Computed values

1. copper aluminum titanium oxide (CuAlTi2O6) in R3, No. 146, neutral Al vacancy defect, 40-atom cell: HSE06 calculated widest gap near the Fermi level 0.976 eV, calculated gap between filled and empty levels 0.829 eV, net spin moment of the cell 3 μB, largest spin moment on one atom 0.786 μB
2. rock-salt barium monosulfide: B3LYP calculated widest gap near the Fermi level 3.547 eV, calculated gap between filled and empty levels 3.547 eV [lab value: band gap = 3.8 eV (rock salt, indirect)]
3. gallium aluminum oxide (Ga3AlO6) in Cm, No. 8, neutral antisite Al on the Ga sublattice (site 1 of 3), 30-atom cell: HSE06@PBE calculated widest gap near the Fermi level 4.238 eV, calculated gap between filled and empty levels 4.238 eV [lab value: Al0.5Ga1.5O3 (alloy, monoclinic beta, C2/m): band gap = 5.15 eV (film, XPS energy loss onset)]
4. trimagnesium diantimonide in P-3m1, No. 164: r2SCAN calculated widest gap near the Fermi level 0.513 eV, calculated gap between filled and empty levels 0.513 eV [lab value: band gap = 0.82 eV (0 K)]
5. Al3BAs4 in R3m, No. 160: PBE0@PBE calculated widest gap near the Fermi level 1.814 eV, calculated gap between filled and empty levels 1.814 eV
6. beta-indium(II) selenide in P63/mmc, No. 194, neutral antisite In on the Se sublattice, 32-atom cell: LDA calculated widest gap near the Fermi level 0.284 eV, calculated gap between filled and empty levels 0.000 eV [lab value: undoped InSe (P63/mmc): band gap = 1.34 eV (12 K, photoluminescence)]
7. magnesium zinc oxide (MgZn4O5) in R3m, No. 160, neutral O vacancy defect (site 1 of 5), 30-atom cell: HSE06@PBE calculated widest gap near the Fermi level 2.411 eV, calculated gap between filled and empty levels 2.411 eV [lab value: Zn0.8Mg0.2O (alloy, wurtzite, P63mc): optical gap = 3.75 eV (film, 300 K, nominal composition, Mg fraction 0.1725 by EDX, Tauc plot of absorption)]
8. sodium yttrium sulfide in R-3m, No. 166, neutral interstitial S, 28-atom cell: HSE06@PBE calculated widest gap near the Fermi level 3.169 eV, calculated gap between filled and empty levels 3.169 eV [lab value: NaYS2 (R-3m): band gap = 4.01 eV (doped, band edge in photoluminescence excitation)]
9. Ge3SiO8 in P2/m: AM05 calculated widest gap near the Fermi level 2.311 eV, calculated gap between filled and empty levels 2.311 eV
10. HfTiS2Se2 in P3m1, No. 156: HSE06 calculated widest gap near the Fermi level 0.742 eV, calculated gap between filled and empty levels 0.742 eV
11. elpasolite Cs2LiLuCl6: PBE calculated widest gap near the Fermi level 5.325 eV, calculated gap between filled and empty levels 5.325 eV
12. Zn4TeS3 in P-43m, No. 215: PBE calculated widest gap near the Fermi level 1.212 eV, calculated gap between filled and empty levels 1.212 eV
13. Sn4S5Se3 in R3m, No. 160: HSE06@PBE calculated widest gap near the Fermi level 1.201 eV, calculated gap between filled and empty levels 1.201 eV [lab value: SnS1.25Se0.75 (alloy, P-3m1): optical gap = 1.71 eV (300 K, piezoreflectance)]
14. NaCrSe2 in R-3m: LDA calculated widest gap near the Fermi level 0.609 eV, calculated gap between filled and empty levels 0.609 eV
15. delafossite CuInO2 in R-3m, neutral Cu vacancy, 28-atom cell: r2SCAN+D3(BJ) calculated widest gap near the Fermi level 1.152 eV, calculated gap between filled and empty levels 0.000 eV
16. GeSb2S2Te2 in R3m, No. 160: vdW-DF-cx calculated widest gap near the Fermi level 0.570 eV, calculated gap between filled and empty levels 0.570 eV